Computed values

r2SCAN+rVV10 gives inverse spinel Cd2SnO4 (Imma) a calculated band gap of 0.64 eV.
r2SCAN meta-GGA predicts that intermetallic PtCu (Cmmm) has a calculated band gap of 0.00 eV.
In the lab, WP (B31, Pnma) shows a band gap of 0 eV (a metal, no gap). LDA+SOC predicts that tungsten monophosphide (WP) (P-6m2) has a calculated band gap of 0.00 eV.
HSE06 hybrid DFT gives Ga4PAs2Sb (I-42m) a calculated band gap of 1.36 eV.
DFT-LDA predicts that InAlAsBi (Pmm2) has a calculated band gap of 0.00 eV.
DFT-LDA gives VKOSe (Pmm2) a calculated band gap of 0.00 eV.
r2SCAN meta-GGA predicts that intermetallic Sc4Ir7Co (C2/m) (+2.4% uniaxial strain along [001]) has a calculated band gap of 0.00 eV.
r2SCAN meta-GGA gives GaB2As3 (P3m1) a calculated band gap of 0.32 eV.
DFT (PBEsol) gives tungsten hafnium sulfide (WHfS4) (P-6m2) (+0.8% biaxial strain in the (0001) plane) a calculated band gap of 0.00 eV.
In experiments on TiO2 (Pbcn), the band gap is 3.18 eV (powder, nanostructure, valence-loss EELS and UV-VIS diffuse reflectance). DFT (PBEsol) gives titania-II (Pbcn) (+1% uniaxial strain along [001], other dimensions held) a calculated band gap of 2.60 eV.
AM05 predicts that mercury chromium oxide (Hg2CrO4) (C2/c) (on the lattice of Hg2MoO4) has a calculated band gap of 0.50 eV.
LAK gives Hg2Cd4STe5 (P3m1) (-2% uniaxial strain along [0001]) (remark: doubtful: the gap is so narrow that the bands may be crossed or inverted) a calculated band gap of 0.14 eV.
PBE+D3(BJ) predicts that titanium molybdenum tungsten sulfide (TiMo2WS8) (P3m1) has a calculated band gap of 0.00 eV.
Measurements on Ga0.5In0.5As (alloy) find a band gap of 0.8 eV (polycrystal, 100 K, direct, n = 5e16 to 2.5e18 cm-3, photoconductivity). PBE+rVV10L predicts that InGaAs2 (P3m1) (at 4 GPa) has a calculated band gap of 0.00 eV.
Measurements on Ba2BiNbO6 (double perovskite, R-3) find a band gap of 2.8 eV (film, 300 K, UV-vis-NIR absorption). DFT-LDA gives barium bismuth niobium oxide (Ba2BiNbO6) (P4/mmm) (at 12 GPa) a calculated band gap of 0.00 eV.
WC predicts that LuSbO4 (P2_12_12) has a calculated band gap of 1.45 eV.
SCAN predicts that RuCoNiSi6 (I4mm) has a calculated band gap of 0.00 eV.
In the lab, GaInO3 (C2/m) shows a band gap of 3.3 eV (β-Ga2O3 type, approximate). HSE06@PBE predicts that GaInO3 (C2/m) has a calculated band gap of 3.07 eV.
r2SCAN meta-GGA predicts that intermetallic LaYPt4Ga4 (P4mm) (-2% biaxial strain in the (001) plane) has a calculated band gap of 0.00 eV.
DFT (PBEsol) gives hafnium zirconium nitride (HfZrN2) (P-3m1) (-0.75% uniaxial strain along [11-20]) a calculated band gap of 0.00 eV.
GW (G0W0 from PBE) predicts that AlBN2 (R3m) (+2% biaxial strain in the (0001) plane) has a calculated band gap of 4.70 eV.
DFT (PBE) predicts that cubic sodium tetraselenoantimonate (+2% biaxial strain in the (001) plane) has a calculated band gap of 0.97 eV.
HSE06 hybrid DFT gives HfTi4S5Se5 (P3m1) a calculated band gap of 0.00 eV.
DFT (PBE) gives titanium platinum nickel silicide (Ti2PtNiSi2) (P2_1/m) a calculated band gap of 0.00 eV.